Computed values

Task: estimate the DFT-LDA result for cubic CaZrO3 (Pm-3m) (at 1.5 GPa).
Answer: volume 13.2 Å³/atom
Measurements on CaZrO3 (Pm-3m) at ambient pressure find a volume of 12.99 Å³/atom (diffraction).

Q: What does r²SCAN give for NaLaZr2O6 (Pmm2) (at p = 9 GPa)?
A: The calculated smallest direct gap is 4.131 eV.

Q: What does rVV10 give for Pb2CoCdO4 (P4/mmm)?
A: The magnetic moment is 0.15 μB/atom.

Task: estimate the r²SCAN result for a sheet of TiTe2.
Answer: work function 4.97 eV

Task: estimate the r²SCAN result for MoNbS4 (Cmmm).
Answer: formation energy -0.81 eV/atom

Task: estimate the GGA-PBE result for ordered Sn0.5Ge0.5Te (Cm) ((001)-plane biaxial strain: +0.75%).
Answer: energy relative to the unstrained cell 0.517 meV/atom and mean in-plane stress, positive in tension 0.353 GPa

Q: What does GFN1-xTB (tight binding) give for ordered AlP0.75As0.25 (Amm2) (+2.4% strain applied along the [010] axis)?
A: The energy relative to the unstrained cell is 3.427 meV/atom and the uniaxial stress, positive in tension is 2.077 GPa.

Q: What does GGA-PBE give for cubic PbHfO3 (Pm-3m)?
A: The formation energy is -2.47 eV/atom.

Q: What does PET-OMAD-S (machine-learned potential) give for Sc3Si2Cl (P-3m1) (remark: without LO-TO splitting)?
A: The highest zone-center phonon is 360 cm-1.

Task: estimate the r2SCAN+D3(BJ) result for ordered In0.25Ga0.75Te0.375Se0.625 (P3m1) (+2.4% shear, axes [1-100] and [0001]).
Answer: energy relative to the unstrained cell 0.435 meV/atom and shear stress 0.199 GPa

Task: estimate the DFT-LDA result for TiTaAl4 (Amm2) ((010)-plane biaxial strain: +2%).
Answer: density of states within about 0.2 eV of the Fermi level 0.460 states/eV per atom

Q: What does GGA-PBEsol give for GaAl5As6 (Pmm2) (+1% strain applied along the [010] axis)?
A: The hole mass (harmonic mean over directions) is 0.205 m_e, the energy relative to the unstrained cell is 0.728 meV/atom and the uniaxial stress, positive in tension is 1.037 GPa.

Q: What does MACE-MPA-0 (machine-learned potential) give for LaInOTe (R3m) (remark: without LO-TO splitting)?
A: The highest zone-center phonon is 215 cm-1.

Q: What does rev-vdW-DF2 give for Ge2Ti2Te5 (P-3m1) ([11-20] axis strained by +3%, remaining dimensions unchanged)?
A: The mean distance to the nearest neighbour is 2.823 Å, the shortest distance from Ge to its first shell of neighbours is 2.920 Å and the longest distance from Ge to its first shell of neighbours is 3.292 Å.

Q: What does GGA-PBEsol give for Hg2PF (R3m) (at p = 6 GPa)?
A: The density of states within about 0.2 eV of the Fermi level is 0.153 states/eV per atom.

Task: estimate the r²SCAN result for wurtzite MgSe.
Answer: volume 26.2 Å³/atom

Task: estimate the PET-OMat-S (machine-learned potential) result for In2GaSb3 (I-4m2).
Answer: elastic constant C44 26.60 GPa, Poisson's ratio (Hill average) 0.277, Vickers hardness (empirical estimate) 2.933 GPa, longitudinal speed of sound in a polycrystal 3.428 km/s, transverse speed of sound in a polycrystal 1.903 km/s and elastic Debye temperature 194.2 K

Task: estimate the PET-OMAD-S (machine-learned potential) result for ordered Sn0.25Ge0.75 (P-4m2) ((100)-plane biaxial strain: -1%).
Answer: volume 25.3 Å³/atom

Task: estimate the PET-OMat-S (machine-learned potential) result for B2 NiAl (Pm-3m) (-2.4% uniaxial strain along [001], other dimensions held).
Answer: lowest optical phonon at the zone centre (negative if imaginary) 306.0 cm⁻¹

Task: estimate the GGA-PBEsol result for Ti4Al2CN (P-3m1) ((0001)-plane biaxial strain: -1.5%).
Answer: density of states within about 0.2 eV of the Fermi level 0.426 states/eV per atom, energy relative to the unstrained cell 6.074 meV/atom and mean in-plane stress, positive in tension -5.119 GPa

Q: What does HSE06@PBE give for wurtzite AgBr (P63mc)?
A: The calculated smallest direct gap is 2.323 eV.
As measured, AgBr (phase not stated) has a smallest direct gap of 4.44 eV (4.2 K, exciton peak plus binding energy, optical absorption).

Q: What does HSE06@PBE give for HfPtS4 (P2/m) ((100)-plane biaxial strain: +3%)?
A: The calculated band gap is 1.25 eV.

Q: What does PET-OMAD-S (machine-learned potential) give for RuCu (Cmmm)?
A: The formation energy is 0.40 eV/atom.

Task: estimate the PBEsol+U result for Li2CoMn3O8 (R3m) ((0001)-plane biaxial strain: +1%).
Answer: magnetic moment 0.43 μB/atom

Task: estimate the GGA-PBEsol result for hexagonal close-packed Ru.
Answer: volume 13.2 Å³/atom
Experimentally, it has a volume of 13.57 Å³/atom (diffraction).

Task: estimate the PBE+U result for Eu2AlTaO6 (Fm-3m).
Answer: volume 12.1 Å³/atom

Q: What does PET-OMat-S (machine-learned potential) give for Cr3MnGaIn (P4mm)?
A: The lowest optical phonon at the zone centre (negative if imaginary) is 98.48 cm⁻¹.

Task: estimate the GGA-PBEsol result for an atomically thin sheet of ordered BiSbSe0.5Te2.5 (remark: doubtful).
Answer: electron affinity 4.35 eV

Q: What does DFT-LDA give for TiSiO4 (P-3m1) (at 2 GPa)?
A: The hole mass (harmonic mean over directions) is 1.066 m_e.

Task: estimate the RPBE result for ordered BaZr0.5Ti0.5O3 (P4/mmm) (+3% strain applied along the [110] axis).
Answer: volume 14.7 Å³/atom

Task: estimate the GW (G₀W₀@PBE) result for SiGeN2F2 (Cmmm).
Answer: calculated smallest direct gap 3.508 eV

Task: estimate the GGA-PBE result for Mg2SnTiO6 (P4mm).
Answer: formation energy -2.25 eV/atom